Computed values

NaFeMnO₄ (Imma) / PBE+U / cell volume per atom: 11.6 Å3/atom
AlAsO4 (P3121), +4.5% biaxial strain in the (0001) plane / PBE0@PBE / calculated band gap: 6.64 eV
RuCo (Cm), -1.5% uniaxial strain along [001] / DFT (PBE) / DOS within ~0.2 eV of EF: 1.249 states/eV per atom / spin polarization near the Fermi level: -2.56 % / largest local magnetic moment (spin contribution): 0.813 μ_B
GeHfO₄ (P6̄m2) / HSE06@PBE / calculated band gap: 6.17 eV
FeB-type ZrSi / AM05 / DOS within ~0.2 eV of EF: 0.255 states/eV per atom
AlBN₂ (Imm2), ε = +1.6% along [010], all other strain components zero / r2SCAN+D3(BJ) / mean nearest-neighbor separation: 1.623 angstrom / minimum first-shell distance around N: 1.472 angstrom / maximum distance from N to its first-shell neighbors: 1.852 angstrom
WC-type ZrTe, under biaxial strain of -0.75% in the (0001) plane / DFT-LDA / cell volume per atom: 22.8 Å3/atom [experiment: unstrained ZrTe (P-6m2): volume = 23.63 Å³/atom (diffraction)]
Pt₃Zn₃Sn₂ (Pmm2), under biaxial strain of +2% in the (010) plane / DFT (PBE) / DOS within ~0.2 eV of EF: 0.365 states/eV per atom / mean biaxial stress (tension positive): 2.625 GPa
AlN (P-6m2) / PBEsol+D3(BJ) (remark: doubtful: it includes the strain energy of another functional's geometry) / formation energy: -0.78 eV atom⁻¹ [experiment: AlN (P63mc): formation enthalpy = -318 kJ/mol (298 K, Kubaschewski thermochemical tables)]
3C-GeC / DFT (PBEsol) / lattice parameter along the a axis: 4.564 angstrom / ρ_calc: 5.915 g cm⁻³ / mean nearest-neighbor separation: 1.976 angstrom / minimum first-shell distance around Ge: 1.976 angstrom / maximum distance from Ge to its first-shell neighbors: 1.976 angstrom
SnZn3Hf4O12 (Im-3), +0.8% uniaxial strain along [110] / DFT-LDA / calculated Eg^dir: 3.687 eV
Al4P3Sb (R3m), -1% uniaxial strain along [0001] / DFT (PBE) / calculated Eg^dir: 0.621 eV
TiSSe, isolated sheet, +2.4% equibiaxial in-plane strain / BLYP (remark: doubtful) / IP: 5.24 eV
In₂CS (P3m1) / PET-OMAD-S (machine-learned potential) / lowest zone-centre optic mode frequency (negative when imaginary): 66.87 cm⁻¹
Sc4CdPb (P-6m2), +3% uniaxial strain along [1-100], other dimensions held / DFT-LDA / DOS within ~0.2 eV of EF: 1.393 states/eV per atom
Mn₃CuO₄ (R3̄m) / DFT (PBE) / DOS within ~0.2 eV of EF: 0.482 states/eV per atom / spin polarization near the Fermi level: 54.35 % / largest local magnetic moment (spin contribution): 4.080 μ_B
WMoCo₆ (P6̄m2) / PET-OMat-S (machine-learned potential) / bulk modulus B0: 242 GPa
CuGa₅Se₈ (F4̄3m), at the lattice parameters of CuAl₅Se₈ / DFT (PBEsol) / lowest zone-centre optic mode frequency (negative when imaginary): 40.03 cm⁻¹
AuPdSnBi (P3m1) / DFT (PBE) (remark: doubtful) / average Fermi velocity: 8.664 10⁵ m/s
Cu₂CdSnO₄ (P312), under biaxial strain of +3% in the (101̄0) plane / DFT (PBEsol) / cell volume per atom: 14.2 Å3/atom
LaNbC₂ (P4/mmm), at the lattice parameters of ScNbC₂ / DFT-LDA / DOS within ~0.2 eV of EF: 0.282 states/eV per atom / average Fermi velocity: 5.335 10⁵ m/s
Ta₄WC₅ (R3̄m), under biaxial strain of -1.5% in the (0001) plane / DFT (PBE) / DOS within ~0.2 eV of EF: 0.329 states/eV per atom / strain energy Es: 9.449 meV atom⁻¹ / mean biaxial stress (tension positive): -9.203 GPa
K₂SnGeCl₆ (Pm), under biaxial strain of +1.5% in the (100) plane / LAK / strain energy Es: 0.694 meV atom⁻¹ / mean biaxial stress (tension positive): 0.299 GPa
NaTaN2 (R-3m) / DFT (PBEsol) (remark: doubtful) / hole effective mass (harmonic mean over directions): 0.311 mₑ